DFT-r2SCAN gives MgIr₂Al₃ [#65] a volume per atom of 18 A^3/atom.
DFT-r2SCAN gives CoCuSn6 [R-3] a volume per atom of 23 A^3/atom.
DFT-r2SCAN predicts that Ba₃SrMg [#221] has a volume per atom of 54 A^3/atom.
r²SCAN+U predicts that MgVO(PO₄) [#2] has a volume per atom of 11 A^3/atom.
r²SCAN+rVV10 gives Cs5SrBr6 [C2/m] a volume per atom of 45 A^3/atom.
r²SCAN+U predicts that Pr3Fe5O12 [Ia-3d] has a volume per atom of 13 A^3/atom. When it is measured, the volume is 12.71 Å³/atom (293 K, diffraction).
DFT-r2SCAN gives CoZn₆ [#225] a volume per atom of 14 A^3/atom.
DFT-r2SCAN predicts that Tl₂AgInF₆ [#225] has a volume per atom of 18 A^3/atom.
DFT-r2SCAN gives CaNiPtGe₂ [#119] a volume per atom of 18 A^3/atom.
DFT-r2SCAN predicts that Ti₆IrGa [#200] has a volume per atom of 16 A^3/atom.
r²SCAN+rVV10 predicts that Rb₃Sc₃PaTe₈ [#166] has a volume per atom of 36 A^3/atom.
r²SCAN+rVV10 gives CaLaCuTe₃ [#63] a volume per atom of 30 A^3/atom.
DFT-r2SCAN gives Ag₇Sn [#225] a volume per atom of 18 A^3/atom.
DFT-r2SCAN predicts that Li₄ScPu₃Se₈ [#166] has a volume per atom of 24 A^3/atom.
DFT-r2SCAN predicts that Sc3PdCu2Al3 [P-62m] has a volume per atom of 17 A^3/atom.
r²SCAN+U gives YTi(PO4)2 [C2] a volume per atom of 12 A^3/atom.
DFT-r2SCAN predicts that Li₂SnN₂ [#164] has a volume per atom of 10 A^3/atom.
r²SCAN+rVV10 predicts that Ag3ReBr8 [C222] has a volume per atom of 28 A^3/atom.
DFT-r2SCAN predicts that GdNi₄As₂ [#136] has a volume per atom of 14 A^3/atom.
DFT-r2SCAN gives PdAg2Au9 [P4/mmm] a volume per atom of 17 A^3/atom.
r²SCAN+rVV10 gives C₁₆H₁₃NO₃S₂ [#4] a volume per atom of 10 A^3/atom.
r²SCAN+rVV10 predicts that CaSc₅Bi₆ [#12] has a volume per atom of 28 A^3/atom.
DFT-r2SCAN predicts that Pt₂CoGa [#139] has a volume per atom of 14 A^3/atom.
DFT-r2SCAN gives Y₄MgGe₄ [#62] a volume per atom of 23 A^3/atom.
DFT-r2SCAN gives Y₈RuZn₂ [#12] a volume per atom of 27 A^3/atom.
DFT-r2SCAN gives Zr₂Mn₂Si₂C [#12] a volume per atom of 14 A^3/atom.
DFT-r2SCAN gives CaB₂S₄ [#14] a volume per atom of 18 A^3/atom.
DFT-r2SCAN predicts that Ca₂Cu₄Ga₃Sn [#115] has a volume per atom of 18 A^3/atom.
DFT-r2SCAN predicts that ScZr₅In₃ [#193] has a volume per atom of 22 A^3/atom.
DFT-r2SCAN gives BaBeF4 [Pnma] a volume per atom of 14 A^3/atom. Experimentally, it has a volume of 13.86 Å³/atom (diffraction).
DFT-r2SCAN predicts that NbV14W [Cmmm] has a volume per atom of 14 A^3/atom.
DFT-r2SCAN predicts that Ce3AsS5Cl2 [Cc] has a volume per atom of 25 A^3/atom.